Simulation summary

Experimentally, unstrained AlN (P63mc) has a volume of 10.43 Å³/atom (diffraction). When wurtzite AlN (-2.4% (112̄0) biaxial strain) is calculated with rMS-RPBEl, the atomic volume is 10.3 Å³ per atom.
When NbW₂Ir₃ (space group P4/mmm, tetragonal) is calculated with r2SCAN meta-GGA (remark: doubtful), the bare c-axis plasma frequency ω_p,c is 5.853 eV and the c-axis resistivity–mean free path product is 12.19 10⁻¹⁶ Ω m².